Computed values

compound & symmetry & system & method & remark & volume [Å3/atom] & expt. \\
\hline
La6MoO12 & R-3 & - & HSE & - & 15.9 & - \\
3R-TaSe2 & R3m & at 6 GPa & HSE06+D3(BJ) & - & 18.9 & TaSe2 (P63/mmc) at ambient pressure: volume = 21.75 Å³/atom (diffraction) \\
CSi$_{3}$ & P6$_{3}$mc & - & r²SCAN & - & 14.7 & - \\
As$_{2}$O$_{7}$Zn$_{2}$ & C2/m & P = 15 GPa & HSE & - & 10.8 & As2O7Zn2 (C2/c) at ambient pressure: volume = 12.13 Å³/atom (240 K, diffraction) \\
NiAuPb$_{2}$ intermetallic & P$\bar{3}$m1 & -3.6% (10$\bar{1}$0) biaxial strain & GGA-PBEsol & - & 20.8 & - \\
PdNiGeSi & Pmc21 & - & HSE & - & 13.9 & - \\
hexagonal La$_{2}$O$_{3}$ & P$\bar{3}$m1 & +1.5% uniaxial strain parallel to [11$\bar{2}$0] & r²SCAN & - & 16.5 & unstrained La2O3 (Ia-3): volume = 18.62 Å³/atom (diffraction) \\
Mn$_{8}$FeCoGa$_{2}$ intermetallic & P$\bar{1}$ & - & PET-OMat-S (machine-learned potential) & - & 11.9 & - \\
Cu$_{3}$ScLuLa & I4/mmm, no. 139 & - & GGA-PBEsol & - & 19.2 & - \\
HfTa$_{2}$V$_{3}$N$_{6}$ (hafnium tantalum vanadium nitride) & P$\bar{6}$m2 & - & optB86b-vdW & - & 9.8 & - \\
AsHKNa & P3m1 & - & r2SCAN+D3(BJ)-ATM & - & 24.0 & - \\
Cu$_{3}$InRh$_{2}$O$_{6}$ (copper indium rhodium oxide) & C2/m & - & LDA & - & 11.8 & - \\
Br$_{4}$Cl$_{2}$KNaTe & C2 & - & LDA & doubtful: it relaxed to a cell whose proportions differ from the given one's by over 8% & 31.1 & - \\
BLiSe$_{2}$ & I$\bar{4}$2d & P = 3 GPa & GGA-PBEsol & - & 16.6 & - \\
AsBiSe$_{3}$ & R3m & P = 3 GPa & sX-LDA & - & 23.2 & - \\
Ga$_{2}$SSe & P3m1 & - & r2SCAN+D3(BJ) & - & 23.0 & - \\